According to PBEsol, ordered Cd₀.₂₅Hg₀.₂₅Zn₀.₅Se₀.₇₅S₀.₂₅ (space group Pm) has a density of 6.060 g/cm³, a mean distance to the nearest neighbour of 2.457 Å, a lattice constant a of 7.059 Å, a lattice constant b of 4.083 Å, a lattice constant c of 7.172 Å and a β of the conventional cell of 109.1 °.
At the r2SCAN+D3(BJ) level, VMo3Te5S3 (space group Pm) shows a density of 6.626 g/cm³, a mean distance to the nearest neighbour of 2.535 Å, a lattice constant a of 6.022 Å, a lattice constant b of 3.316 Å, a lattice constant c of 13.51 Å and a β of the conventional cell of 94.61 °.
According to PBE, SeO3 (space group Pnma) has a density of 5.041 g/cm³, a mean distance to the nearest neighbour of 1.841 Å, a lattice constant a of 4.955 Å, a lattice constant b of 6.975 Å, a lattice constant c of 4.840 Å and a mean distance from Se to its 6 nearest neighbours of 1.851 Å. As measured, SeO3 (tetragonal, P-421c) has a density of 3.44 g/cm³ (298 K).
According to r2SCAN, MoO₃ (space group P6/mmm) has a density of 4.017 g/cm³, a mean distance to the nearest neighbour of 1.896 Å, a lattice constant a of 7.375 Å, a lattice constant c of 3.790 Å and a mean distance from Mo to its 6 nearest neighbours of 1.897 Å. Experiment gives MoO3 (molybdite, Pnma) a density of 4.71 g/cm³ (299 K, X-ray density).
According to r2SCAN, ordered In₀.₂Ga₀.₄Al₀.₄As₀.₂Sb₀.₈ (space group C2) has a density of 4.999 g/cm³, a mean distance to the nearest neighbour of 2.628 Å, a lattice constant a of 6.152 Å, a lattice constant b of 30.55 Å, a lattice constant c of 6.151 Å and a β of the conventional cell of 90.11 °.
At the PBEsol level, ZrCdAu₆Se₃S₃ (space group R3) shows a density of 8.853 g/cm³, a mean distance to the nearest neighbour of 2.437 Å, a lattice constant a of 7.653 Å, a lattice constant c of 19.06 Å, a mean distance from Se to its 3 nearest neighbours of 2.543 Å and a mean distance from S to its 3 nearest neighbours of 2.464 Å.
According to PBE, TiGeSi₂N₄O₂ (space group P1) has a density of 3.181 g/cm³, a mean distance to the nearest neighbour of 1.715 Å, a lattice constant a of 5.084 Å, a lattice constant b of 5.513 Å, a lattice constant c of 5.545 Å and a mean distance from Ge to its 4 nearest neighbours of 1.833 Å.
According to r2SCAN, ZnK₄P₂ (space group R3̄m) has a density of 1.972 g/cm³, a mean distance to the nearest neighbour of 2.828 Å, a lattice constant a of 5.631 Å, a lattice constant c of 26.10 Å and a mean distance from P to its nearest neighbour of 2.194 Å. In experiments on it, a = 5.664 Å (single crystal, single-crystal X-ray diffraction).
At the PBEsol level, HfTaZr2Ti4Si8 (space group Cm) shows a density of 6.412 g/cm³, a mean distance to the nearest neighbour of 2.506 Å, a lattice constant a of 10.18 Å, a lattice constant b of 7.380 Å, a lattice constant c of 8.309 Å and a β of the conventional cell of 127.4 °.
According to PBE, Ga₆N₂As₃Sb (space group Cm) has a density of 5.485 g/cm³, a mean distance to the nearest neighbour of 2.281 Å, a lattice constant a of 16.83 Å, a lattice constant b of 3.783 Å, a lattice constant c of 7.748 Å and a β of the conventional cell of 103.3 °.
According to r2SCAN, Ni₅PdIrCoSi₈ (space group Pm) has a density of 7.242 g/cm³, a mean distance to the nearest neighbour of 2.285 Å, a lattice constant a of 7.817 Å, a lattice constant b of 3.288 Å, a lattice constant c of 7.848 Å and a β of the conventional cell of 95.51 °.
According to r2SCAN, ordered YScHf₀.₅Zr₀.₅O₅ (space group Cm) has a density of 4.987 g/cm³, a mean distance to the nearest neighbour of 2.083 Å, a lattice constant a of 10.85 Å, a lattice constant b of 4.024 Å, a lattice constant c of 10.64 Å and a β of the conventional cell of 90.06 °.